Calculated properties

## potassium hafnium antimonide (K2HfSb2) (space group Ibam)
DFT (PBE) results
theoretical density: 4.08 g/cm³
energy above the convex hull of competing phases: 22 meV per atom
cohesive energy E_c: 3.16 eV/atom

## lithium scandium nickel germanide (Li3Sc3Ni2Ge3) (space group P3m1)
DFT (PBE) results
ΔE_f: -0.55 eV/atom

## Mn3Ni4Cu2Ga3 (space group Immm)
DFT (r2SCAN) results
net magnetization: 1.10 Bohr magnetons per atom

## VBr2 (space group P-3m1)
HSE06+D3 results
net magnetization: 0.00 Bohr magnetons per atom

## MgPt(CN)2 (space group C2/c)
DFT (PBEsol) results
ΔE_f: -0.14 eV/atom

## BiMnO(PO4) (space group P21/c)
r2SCAN+U results
volume per atom: 13.5 Å^3/atom
measured: volume = 13.35 Å³/atom (diffraction)

## MgZr2Nb intermetallic (space group Fm-3m)
DFT (PBE) results
bulk modulus B_0: 98 GPa

## tungsten manganese boride (W2MnB2) (space group Cmmm)
DFT (r2SCAN) results
net magnetization: 0.00 Bohr magnetons per atom

## titanium tungsten silicide (Ti4WSi3) (space group P-31m)
DFT (r2SCAN) results
bulk modulus B_0: 172 GPa

## BaMn2As2 (space group I4/mmm)
hybrid DFT (HSE06) results
volume per atom: 24.1 Å^3/atom

## Be2(PO4)F (space group P2_1)
hybrid DFT (HSE06) results
calculated band gap E_g: 8.43 eV

## KAsF6 (space group R-3)
hybrid DFT (HSE06) results
calculated band gap E_g: 8.49 eV